- CaPbEu2Se4 (space group Pmmm): DFT (r2SCAN) formation energy -1.90 eV/atom
- Cs<sub>2</sub>HfTe<sub>3</sub> (space group Imma, no. 74), spin-restricted: DFT (PBE) formation energy -1.02 eV/atom
- Ca<sub>5</sub>Sn<sub>3</sub> (space group I4/mcm, no. 140), spin-restricted: DFT (r2SCAN) formation energy -0.72 eV/atom
- Li2FeS2 (space group P21/m): DFT (r2SCAN) formation energy -1.10 eV/atom
- AlTaO<sub>4</sub> (space group Pnc2, no. 30): DFT (PBE) formation energy -2.87 eV/atom
- ThCr2Si2-type SrCo2Si2 (space group I4/mmm), no spin: DFT (r2SCAN) formation energy -0.46 eV/atom
- LaIBr (space group P6<sub>3</sub>mc, no. 186): r2SCAN+rVV10 formation energy -1.85 eV/atom
- AgHgSBr (space group Pmma): DFT (PBE) formation energy -0.30 eV/atom
- NiMn2O4 (space group P4122): hybrid DFT (HSE06) formation energy -1.77 eV/atom
- Ca<sub>3</sub>SiN (space group Pm-3m, no. 221): DFT (r2SCAN) formation energy -0.75 eV/atom
- CoAuO<sub>2</sub> (space group R-3m, no. 166), spin-restricted: r2SCAN+U formation energy -0.86 eV/atom
- NaLaS<sub>2</sub> (space group P6<sub>3</sub>mc, no. 186): r2SCAN+rVV10 formation energy -2.09 eV/atom
- KSnSb (space group P6<sub>3</sub>mc, no. 186): r2SCAN+rVV10 formation energy -0.43 eV/atom
- Li4MnCrN4 (space group Pmmn): DFT (r2SCAN) formation energy -0.73 eV/atom
- PrGa<sub>2</sub> (space group P6/mmm, no. 191), spin-restricted: DFT (PBE) formation energy -0.69 eV/atom [experiment: PrGa2 (P6/mmm): formation enthalpy -207.9 kJ/mol (high-temperature direct synthesis calorimetry)]
- Mn<sub>3</sub>Ge (space group Pm-3n, no. 223): DFT (r2SCAN) formation energy -0.08 eV/atom
- Ti3Tl (space group Pm-3m): DFT (r2SCAN) formation energy -0.07 eV/atom
- LiSrAs (space group Pnma): r2SCAN+rVV10 formation energy -1.22 eV/atom
- Ca2EuPbO (space group P4/mmm): r2SCAN+rVV10 formation energy -1.75 eV/atom
- Y<sub>2</sub>O<sub>2</sub>(CN<sub>2</sub>) (space group P6<sub>3</sub>/mmc, no. 194): DFT (PBE) formation energy -2.17 eV/atom
- NiPdF<sub>6</sub> (space group R-3, no. 148): DFT (PBE) formation energy -1.47 eV/atom
- HgPt<sub>2</sub>Te<sub>3</sub> (space group P-3m1, no. 164): r2SCAN+rVV10 formation energy -0.39 eV/atom
- LiVMoO6 (space group Ama2): DFT (PBE) formation energy -2.17 eV/atom
- Lu<sub>2</sub>Hf<sub>2</sub>O<sub>7</sub> (space group P-1, no. 2), spin-restricted: DFT (r2SCAN) formation energy -3.79 eV/atom